Computed values

YScInN3 (I4mm), Al_Sc, sublattice concentration 1/5 | GGA-PBE | energy of substitution 2.28 eV
HfZrSnSe6 (P312), 2D sheet, N = 2 layers | PBE+D3(BJ) | average distance from each atom to its closest neighbor 2.685 angstrom | thickness t measured between outermost atomic centres 9.338 angstrom | average layer-to-layer distance 6.135 angstrom
Al6TeSe3S2, 2D sheet | HSE06@PBE (remark: doubtful) | conduction band minimum below the vacuum level 3.65 eV
NbWS2Se2 (P-6m2), P_S, sublattice concentration 1/8 | PBE+D3(BJ) | density of electronic states g(E) within roughly 0.4 eV on either side of the Fermi level 0.471 states/eV per atom
w-aluminum nitride | r²SCAN | calculated lowest direct bandgap 4.906 eV; vs experimental value: band gap = 6.3 eV (2H wurtzite, direct)
alpha-tantalum hemicarbide (10-10), 13.4 Å thick | SCAN | density of electronic states g(E) within roughly 0.2 eV on either side of the Fermi level 0.562 states/eV per atom
silver (C2/m) | EAM (force field) | cell volume per atom 17.1 Å³/atom; vs experimental value: Ag (Fm-3m): volume = 17.05 Å³/atom (293 K, diffraction)
Ni2Si (Pnma), (010) surface, 3.7 Å film | GGA-PBEsol | average distance from each atom to its closest neighbor 2.336 angstrom | film thickness measured between the outermost atomic centers 2.308 angstrom | minimum interatomic distance 2.288 angstrom
CoAgCu (I4mm) | DFT-LDA | calculated bandgap 0.00 eV
MgHfP2 (R-3m), Ge_P, sublattice concentration 1/14 | GGA-PBE (remark: doubtful: it includes the strain energy of another functional's geometry) | energy of substitution 1.96 eV
In2GaAl2As5 (Cm), (010) surface, 6.2 Å film | DFT-LDA | IP 5.23 eV
selenium disulfide (C2) | PET-OMAD-S+D3(BJ) (machine-learned potential) (remark: doubtful: it relaxed to a cell whose proportions differ from the given one's by over 8%) | mixing energy relative to Se and S in the P3221 structure 23.91 meV/atom
NaNbN2 (R-3m) | GGA-PBEsol | cell volume per atom 11.8 Å³/atom
Sc2Ge2S5 (P-3m1), sheet, 2 layers | HSE | calculated bandgap 1.42 eV
ordered AlSe0.5S0.5 (P-6m2), Hg_Al (next to 1 Al and 3 S), sublattice concentration 1/16 | PBE+D3(BJ) | unit-cell edge length a 3.670 angstrom | cell parameter along the c axis 15.69 angstrom | average bond length at the dopant site (4 nearest neighbors) 2.590 angstrom | relative change in volume per atom -0.152 %
Al3As2Sb (Imm2) | PET-OMat-S (machine-learned potential) | cell volume per atom 25.6 Å³/atom
Si2Te3S (C2) | GGA-PBE | cell volume per atom 32.3 Å³/atom
D022 TaPd3 (100), 7.9 Å thick | EAM (force field) | γ_surf 1.63 J m⁻²
PbSnSSe (11-20) (R3m), 8.5 Å thick | HSE03 | calculated lowest direct bandgap 1.553 eV
Sb2STe2 (R3m), 2D sheet, N = 2 layers | HSE03 | calculated bandgap 0.47 eV
BiSbSeTe2 (R3m), 2D sheet, 1 layer thick | PBE+D3(BJ) (remark: doubtful) | IP 5.09 eV
NbVN2 (P-6) | GGA-PBEsol | formation energy per atom -1.28 eV per atom
Ga2AlAs3 (Imm2), (010) surface, 6.1 Å film | GGA-PBE | conduction band minimum below the vacuum level 4.85 eV
NiRu (110) (P4/mmm), 9.0 Å thick | r²SCAN (remark: doubtful: it includes the strain energy of another functional's geometry) | γ_surf 2.83 J m⁻²